First-principles data

- B2 MgSc in Pm-3m: PBEsol DOS within ~0.2 eV of EF 1.219 states/eV per atom, polarization-averaged intraband plasma energy 4.295 eV, direction-averaged resistivity scaling figure of merit (ρ0λ) 9.924 10⁻¹⁶ Ω m²
- LuRu in Pm-3m: optB88-vdW DOS within ~0.2 eV of EF 1.022 states/eV per atom, Fermi-surface average of vF 4.917 10⁵ m/s
- Na2Li in I4/mcm: r2SCAN DOS within ~0.2 eV of EF 0.473 states/eV per atom, polarization-averaged intraband plasma energy 5.765 eV, in-plane Drude plasma frequency 5.642 eV, intraband plasma frequency ωp (E ∥ c) 6.003 eV, direction-averaged resistivity scaling figure of merit (ρ0λ) 14.09 10⁻¹⁶ Ω m², ab-plane ρ × λ 15.04 10⁻¹⁶ Ω m²
- In in I4/mmm, +3% shear strain between [001] and [100]: PBEsol DOS within ~0.2 eV of EF 0.439 states/eV per atom, Fermi-surface average of vF 15.07 10⁵ m/s, E(ε) − E(0) 0.665 meV atom⁻¹, shear stress τ 0.313 GPa
- hexagonal close-packed Zn, -1.2% biaxial strain in the (0001) plane: PBEsol+D3(BJ) (remark: doubtful: the average over energy may be far from the value at the Fermi level itself, and can even change the other way) DOS within ~0.2 eV of EF 0.189 states/eV per atom
- tetragonal W2Nb in I4/mmm: PBEsol DOS within ~0.2 eV of EF 0.383 states/eV per atom, Fermi-surface average of vF 8.584 10⁵ m/s, polarization-averaged intraband plasma energy 7.137 eV, in-plane Drude plasma frequency 7.356 eV, intraband plasma frequency ωp (E ∥ c) 6.677 eV, direction-averaged resistivity scaling figure of merit (ρ0λ) 9.226 10⁻¹⁶ Ω m²
- rock-salt ScSb in Fm-3m, at 1.5 GPa: PBEsol DOS within ~0.2 eV of EF 0.184 states/eV per atom, Fermi-surface average of vF 6.980 10⁵ m/s, polarization-averaged intraband plasma energy 3.132 eV, direction-averaged resistivity scaling figure of merit (ρ0λ) 35.89 10⁻¹⁶ Ω m²
- Pt2Si in I4/mmm: r2SCAN DOS within ~0.2 eV of EF 0.236 states/eV per atom, Fermi-surface average of vF 11.17 10⁵ m/s, polarization-averaged intraband plasma energy 7.358 eV, in-plane Drude plasma frequency 6.162 eV, intraband plasma frequency ωp (E ∥ c) 9.298 eV, direction-averaged resistivity scaling figure of merit (ρ0λ) 11.01 10⁻¹⁶ Ω m²
- cubic Li in Im-3m, +0.8% biaxial strain in the (001) plane: WC DOS within ~0.2 eV of EF 0.477 states/eV per atom, Fermi-surface average of vF 8.407 10⁵ m/s, polarization-averaged intraband plasma energy 6.743 eV, in-plane Drude plasma frequency 6.732 eV, intraband plasma frequency ωp (E ∥ c) 6.766 eV, direction-averaged resistivity scaling figure of merit (ρ0λ) 9.385 10⁻¹⁶ Ω m²; vs measured: unstrained Li (Im-3m): plasma energy 6.4 eV (by fitting optical data)
- trigonal TaTiMo in P3m1, on the lattice of TaWMo: optB88-vdW DOS within ~0.2 eV of EF 1.187 states/eV per atom
- hexagonal LuCdGe in P63mc: PBE DOS within ~0.2 eV of EF 0.341 states/eV per atom
- tetragonal TiIrNiAl in P4mm: r2SCAN DOS within ~0.2 eV of EF 0.693 states/eV per atom, Fermi-surface average of vF 3.738 10⁵ m/s, polarization-averaged intraband plasma energy 4.841 eV, in-plane Drude plasma frequency 4.515 eV, intraband plasma frequency ωp (E ∥ c) 5.434 eV, direction-averaged resistivity scaling figure of merit (ρ0λ) 9.365 10⁻¹⁶ Ω m²